Calculated properties

GeZr2O6 (Immm, no. 71), at 4 GPa / PBEsol / cell volume per atom: 10.2 A^3/atom
LuFe4B (P6/mmm, no. 191) / PBE / cell volume per atom: 12.7 A^3/atom
beta-tridymite silica (P63/mmc, no. 194) / MACE-MPA-0 (machine-learned potential) / cell volume per atom: 17.3 A^3/atom [experimental value: volume = 15.23 Å³/atom (diffraction)]
AlPS4 (aluminum thiophosphate) (I222, no. 23), +0.8% biaxial strain in the (001) plane / rev-vdW-DF2 / cell volume per atom: 24.2 A^3/atom [experimental value: unstrained AlPS4 (P222): volume = 23.99 Å³/atom (diffraction)]